Computed values

Within LAK, SnGe₃ (tin germanide) [Pmn2₁, orthorhombic] (remark: doubtful: it includes the strain energy of another functional's geometry) is found to have a heat of formation of 0.1 eV per atom. InSbSnS [R3m, rhombohedral] was studied in PET-OMat-S (machine-learned potential), where its C44 equals 14.86 GPa, its Poisson's ratio from the Hill-averaged bulk and shear moduli equals 0.295, its longitudinal sound speed in the polycrystalline material equals 2.891 km s⁻¹, its isotropic aggregate VS equals 1.559 km s⁻¹ and its Debye temperature from elastic constants equals 163.3 K. Within DFT-PBEsol, LiZnAsO₄ [I-4, tetragonal] is found to have an electron effective mass of 0.46 m0. Within DFT-PBEsol, TiHfO₄ (titanium hafnium oxide) [I4₁/a, tetragonal] (remark: without LO-TO splitting) is found to have a top zone-centre optical mode of 771 cm⁻¹. Within DFT-PBEsol, CsVN2 [Fd-3m] is found to have a cell volume per atom of 18 Å^3/atom. Hf₂TiN₃ (hafnium titanium nitride) [Immm, orthorhombic] was studied in DFT (r2SCAN), where its calculated bandgap energy equals 0.0 eV. Within DFT-PBEsol, HfZrTi₂Si₄ (hafnium zirconium titanium silicide) [Pm, monoclinic] is found to have a calculated bandgap energy of 0.0 eV. ScInGa₂N₄ (scandium indium gallium nitride) [P3m1, trigonal] (under 1.5 GPa) was studied in hybrid DFT (HSE06), where its calculated lowest direct bandgap equals 2.261 eV. BTe [P-3m1] was studied in PBEsol on HSE06 bands + spin-orbit coupling (remark: doubtful), where its Tr(μh)/3 at T = 300 K equals 896.0 cm2/V·s and its basal-plane hole mobility at 300 K equals 1313 cm2/V·s. Within hybrid DFT (HSE06), Hf₃ZrNb₂N₆ (hafnium zirconium niobium nitride) [P-6m2, hexagonal] is found to have a density of states N(E) averaged over approximately EF ± 0.4 eV of 0.281 states/eV per atom. Within hybrid DFT (HSE06), the Ru-Ni-Ag-Al compound RuNiAgAl₂ [I4mm, tetragonal] is found to have a density of states N(E) averaged over approximately EF ± 0.2 eV of 0.244 states/eV per atom. Within hybrid DFT (HSE06), nickelous oxide [R-3m, rhombohedral] (-2.25% [11-20] uniaxial strain) (remark: doubtful: the k-points may have missed a band edge, or a crossing of bands) is found to have a calculated bandgap energy of 4.6 eV. When unstrained NiO (R-3m) is measured, the band gap is 4.0 eV (powder, O K-edge x-ray emission and absorption).